Simulation summary

RbH (P6_3/mmc); r²SCAN; volume 26.6 Å³/atom [expt.: RbH (Fm-3m): volume = 27.35 Å³/atom (298 K, diffraction)]
HoGeF7 (P2_1/c); r2SCAN0 (remark: 4f moments left out); magnetic moment 0.00 μB/atom
Ag3AuSb4Te4 (Pc), temperature: 600, bands: hse06, carriers: holes, doping: 19; r2SCAN's bands fitted to HSE06's (with spin-orbit coupling); band gap of the bands used, in HSE06 with spin-orbit coupling 0.49 eV
Ni5SiTe2 (I4/mmm); r²SCAN; phonon-limited resistivity at 300 K along the best direction 25.59 μΩ cm; ratio of the highest to the lowest resistivity by direction 13.20; phonon-limited resistivity at 77 K by Ziman's formula in r2SCAN 6.57 μΩ cm; rise of the phonon-limited resistivity with temperature at 300 K in r2SCAN 0.357 % per K; Drude lifetime of the electrons at 300 K in r2SCAN 11.9 fs; plasma energy in r2SCAN 3.33 eV
Pb2Cd3O7 (Cmc2_1); HSE06 with spin-orbit coupling; calculated band gap 0.75 eV
Bi2Ru2O7 (Fd-3m), gap: HSE06, wavelength: 248, period: 100, width: 30, height: 150; r2SCAN, with independent particles; film's refractive index n at 248 nm 2.79; film's extinction coefficient k at 248 nm 1.36
Cd3ZnS4 (I-42m); r2SCAN+rVV10; shear modulus 20 GPa; Young's modulus 54 GPa
CuInHfSe3(010) surface (Cmcm); r2SCAN+rVV10; ionization potential 4.34 eV
La2Be2SiO7 (P-421m); r2SCAN, quasi-harmonic to first order; thermal expansion along c at 300 K by r2SCAN 5.7 10⁻⁶/K
PbGeTe2 (R3m); r²SCAN; formation energy -0.23 eV/atom
Ac2Ti2O7 (Cmc2_1), gap: G0W0, wavelength: 193, period: 100, width: 30, height: 150; r2SCAN with the gap of G₀W₀@r2SCAN, with independent particles; film's refractive index n at 193 nm 2.69; film's extinction coefficient k at 193 nm 1.14
Cu2ZnGeTeS3 (Cm); r²SCAN; formation energy -0.44 eV/atom
HfIr6InB (P4/mmm); r²SCAN; bulk modulus 284 GPa
RbAu (Pm-3m), carriers: holes; PBEsol, with HSE06's band energies; hole mobility from full matrix elements, along the best axis 280 cm²/(V s); weighted hole mobility, the mobility times the density-of-states mass to the power 3/2 16 cm²/(V s); momentum relaxation time of holes 25 fs; size of the Seebeck coefficient with 10¹⁸ holes per cm³, by that model 260 μV/K; acoustic phonons' share of the holes' resistance, to the nearest 5% 0.00 %; holes' density-of-states mass on HSE06's bands 0.15 mₑ
Lu3Cu6ScIn2O12 (C2/m); r2SCAN+U; formation energy -2.24 eV/atom
2H-MoTe2 (P6_3/mmc); derived from AMSET without the carriers' screening of phonons (r2SCAN's bands fitted to HSE06's, with spin-orbit coupling), and from the phonons' Boltzmann equation (r2SCAN+rVV10); peak figure of merit with electrons at 600 K for the lattice scaled from 300 K 0.61
SrLaMnNbO6 (Pc); r2SCAN+U; calculated band gap 2.45 eV
Li3Mg2In3(112) surface (P-4m2); r²SCAN (remark: perhaps lowered by a distortion); surface energy 0.58 J/m2
CaGeSe2 (Pm); r2SCAN+rVV10; shear modulus 23 GPa; Young's modulus 59 GPa
GaO (P6_3/mmc); r²SCAN; magnetic moment 0.00 μB/atom
NaBiTi2O2F8 (C2); r2SCANh, of the electrons alone, at long wavelengths; birefringence 0.283; refractive index 1.733
SmY2Ta3O12 (P2/c); r²SCAN; shear modulus 76 GPa; Young's modulus 196 GPa
ZnIn2GeP4 (I-42m), carriers: electrons; PBEsol, with HSE06's band energies; acoustic phonons' share of the electrons' resistance, to the nearest 5% 5 %; electrons' density-of-states mass on HSE06's bands 0.19 mₑ
TiWO5 (I-4); r2SCAN+U (remark: without LO-TO splitting); highest zone-center phonon 1013 cm-1
BPH2(0001) surface (P3m1); r2SCAN+rVV10; surface energy 0.18 J/m2
Cu2Ti3Nb2O12 (C2); HSE06; volume 13.5 Å³/atom
Li2ZnIn4Se4S2 (P-3m1); r2SCAN+rVV10; magnetic moment 0.00 μB/atom
ZrNbCuSi2As2 (P4/nmm), spin-orbit: if heavy; r²SCAN; resistivity at 300 K of a square wire 8 nm wide in r2SCAN, with any correction for spin-orbit coupling 67.6 μΩ cm
Al2GeSiTe2 (R3m); r2SCAN+rVV10; density 4.11 g/cm³; energy above competing phases 2 meV/atom; cohesive energy 3.87 eV/atom
Tl2PtAs4Se8(012) surface (P-1); r2SCAN+rVV10; surface energy 0.21 J/m2
LiSbO2 (P21/c); r2SCAN+rVV10; volume 14.9 Å³/atom
Zn2Sn3O8 (C2/m); r2SCANh; electronic permittivity 3.74; lowest optical vibration at Γ 85 cm⁻¹; highest vibration at Γ, with the longitudinal shift 688 cm⁻¹